Simulation summary

## wurtzite AlN doped with 41.7% Cr on the cation sites, fully relaxed Al₂₈Cr₂₀N₄₈ supercell, one special quasi-random structure
HSE06 hybrid DFT results
remark: not checked against measurements; an electronic state is unsure
lattice constant a: 3.245 Å
lattice constant c: 4.650 Å

## wurtzite GaN:Hf with 12.5% cation-site substitution and 4.17% of cation sites vacant for charge compensation, fully relaxed Ga₄₀Hf₆N₄₈ supercell, one special quasi-random structure
DFT (PBEsol) results
remark: not checked against measurements
lattice constant a: 3.241 Å
lattice constant c: 5.164 Å

## Ca-alloyed BaZrO₃ perovskite with 2 Ca on the Ba sublattice per 8 formula units, disorder represented by one SQS, zero external stress, Pmm2 space group, a ≤ b ≤ c in pseudocubic notation
DFT-LDA results
remark: not checked against measurements
lattice constant a: 4.098 Å
lattice constant b: 4.105 Å
lattice constant c: 4.118 Å
volume per formula unit: 69.28 Å³

## wurtzite AlN doped with 25% Sc on the cation sites, (0001) film, in-plane biaxial strain 0%, a single quasi-random Al₃₆Sc₁₂N₄₈ configuration
DFT (PBEsol) results
remark: not checked against measurements
lattice constant a: 3.226 Å
lattice constant c: 4.989 Å

## Mg and Ti co-doped wurtzite GaN (8.33% and 8.33% of cation sites, respectively), fully relaxed Ga₄₀Mg₄Ti₄N₄₈ supercell, one special quasi-random structure
r²SCAN+rVV10 results
remark: not checked against measurements
lattice constant a: 3.204 Å
lattice constant c: 5.173 Å

## rutile TiO₂ with 2 Ti replaced by Al and 1 oxygen vacancy in a supercell of 16 formula units, lowest-energy arrangement considered, +2% biaxial epitaxial strain, (110) film, space group Cm, No. 8, ideal rutile axes ordered a ≤ b
DFT-LDA results
remark: not checked against measurements; the rutile cell can't hold a distortion that may lower it; for one orientation of the dopants
lattice constant a: 4.556 Å
lattice constant b: 4.556 Å
lattice constant c: 2.971 Å
volume per formula unit: 30.83 Å³
largest deviation of a cell angle from 90°: 0.7 degrees

## SrTiO₃ with the perovskite structure, (110) film at +0.5% biaxial strain, space group Cc, pseudocubic axes a ≤ b
DFT (PBEsol) results
remark: not checked against measurements
lattice constant a: 3.895 Å
lattice constant b: 3.895 Å
lattice constant c: 3.912 Å
volume per formula unit: 59.36 Å³
mean bond angle at the anions that join octahedra: 170.1 degrees
largest deviation of a cell angle from 90°: 0.5 degrees

## layered hexagonal phase of ZnO with a beryllium cation fraction of 41.7%, constrained to stay flat, fully relaxed Zn₂₈Be₂₀O₄₈ supercell, one special quasi-random structure
DFT (PBEsol) results
remark: not checked against measurements
lattice constant a: 3.076 Å
lattice constant c: 4.836 Å

## MgO:Be (rock salt, 2 Be_Mg in 16 f.u.), -2% biaxially strained (111) film modeled by one SQS, P1 space group, pseudocubic axes ordered a ≤ b ≤ c
DFT-LDA results
remark: not checked against measurements
lattice constant a: 4.090 Å
lattice constant b: 4.091 Å
lattice constant c: 4.091 Å
volume per formula unit: 17.10 Å³
largest deviation of a cell angle from 90°: 1.0 degrees

## HfO₂:Yb (Pca2₁, 18.8% cation-site substitution, 4.69% of O sites vacant for charge balance), fully relaxed Hf₂₆Yb₆O₆₁ supercell, one special quasi-random structure
HSE06 hybrid DFT results
remark: not checked against measurements; the polar phase is strongly distorted; a more distorted form of the stress-free polar phase is lower
lattice constant a: 5.216 Å
lattice constant b: 5.088 Å
lattice constant c: 5.136 Å

## 8-formula-unit perovskite BaTiO₃ cell containing 2 Nb in place of Ti and 1 vacant Ba site, minimum-energy configuration among those sampled, fully optimized, Cm symmetry, a ≤ b ≤ c in pseudocubic notation
DFT-LDA results
remark: not checked against measurements
lattice constant a: 3.951 Å
lattice constant b: 3.951 Å
lattice constant c: 3.966 Å
volume per formula unit: 61.92 Å³
mean bond angle at the anions that join octahedra: 174.3 degrees
largest deviation of a cell angle from 90°: 0.2 degrees

## w-AlN:In with In at 16.7% of cation sites, located in every other (0001) cation plane, Al₄₀In₈N₄₈ supercell, cell shape and volume relaxed to zero stress
DFT (PBEsol) results
remark: not checked against measurements
lattice constant a: 3.178 Å
lattice constant c: 5.123 Å

## layered hexagonal (held flat) AlN with In on 8.33% of the cation sites, with the dopants confined to every second basal plane, stress-free, Al44In4N48 cell
DFT (PBEsol) results
remark: not checked against measurements
lattice constant a: 3.334 Å
lattice constant c: 4.242 Å

## (Ca, Hf) co-doped layered hexagonal GaN with 4.17% Ca and 4.17% Hf on the cation sites, layers held flat, fully relaxed Ga₄₄Ca₂Hf₂N₄₈ supercell, one special quasi-random structure
r²SCAN+rVV10 results
remark: not checked against measurements
lattice constant a: 3.351 Å
lattice constant c: 4.683 Å

## zinc blende GaN with Sc on 41.7% of the cation sites, stress-free, one quasi-random Ga28Sc20N48 cell
DFT (PBEsol) results
lattice constant a: 4.644 Å

## wurtzite Zn₀.₆₇Mg₀.₃₃O with 8.33% Li on the cation sublattice compensated by V_O on 4.17% of O sites, fully relaxed Zn₂₈Mg₁₆Li₄O₄₆ supercell, one special quasi-random structure
DFT (PBEsol) results
remark: not checked against measurements
lattice constant a: 3.258 Å
lattice constant c: 5.167 Å

## Mg and Si co-doped wurtzite AlN (16.7% and 16.7% of cation sites, respectively), (0001) film, in-plane biaxial strain +1%, a single quasi-random Al₃₂Mg₈Si₈N₄₈ configuration
DFT (PBEsol) results
remark: not checked against measurements
lattice constant a: 3.157 Å
lattice constant c: 4.961 Å

## polar Pca2₁ phase of Hf₀.₅Zr₀.₅O₂ with 12.5 cat.% Ga and 12.5 cat.% Nb, fully relaxed Hf₁₂Zr₁₂Ga₄Nb₄O₆₄ supercell, one special quasi-random structure
r2SCAN meta-GGA results
remark: not checked against measurements
lattice constant a: 5.343 Å
lattice constant b: 4.995 Å
lattice constant c: 5.049 Å

## Au in Fm-3m
DFT (PBEsol) results
lattice constant a: 4.084 Å
experiment: a = 4.072 Å (293 K, diffraction)

## Zr-doped polar orthorhombic HfO₂ (Pca2₁) with Zr on 50% of cation sites, fully relaxed Hf₁₆Zr₁₆O₆₄ supercell, one special quasi-random structure
r2SCAN meta-GGA results
lattice constant a: 5.267 Å
lattice constant b: 5.051 Å
lattice constant c: 5.078 Å

## B2 InY in Pm-3m
r2SCAN meta-GGA results
lattice constant a: 3.755 Å
experiment: a = 3.806 Å (CsCl type, 298 K)

## ZrO₂:Zn (Pca2₁, 3.12% cation-site substitution, 1.56% of O sites vacant for charge balance), (111) film, in-plane biaxial strain 0%, a single quasi-random Zr₃₁ZnO₆₃ configuration
DFT-LDA results
remark: not checked against measurements
lattice constant a: 5.212 Å
lattice constant b: 5.017 Å
lattice constant c: 5.040 Å

## zinc-blende-type ZnO alloyed with Mg at a cation fraction of 33.3%, fully relaxed Zn₃₂Mg₁₆O₄₈ supercell, one special quasi-random structure
r²SCAN+rVV10 results
remark: not checked against measurements
lattice constant a: 4.541 Å

## superlattice built from repeated rutile TiO₂/SnO₂ (110) bilayers, alternating blocks of 2 and 2 cation planes, no applied stress, P-1, directions indexed on the ideal rutile cell, taking a ≤ b
r²SCAN+rVV10 results
remark: not checked against measurements
lattice constant a: 4.685 Å
lattice constant b: 4.691 Å
lattice constant c: 3.084 Å
volume per formula unit: 33.89 Å³
largest deviation of a cell angle from 90°: 0.9 degrees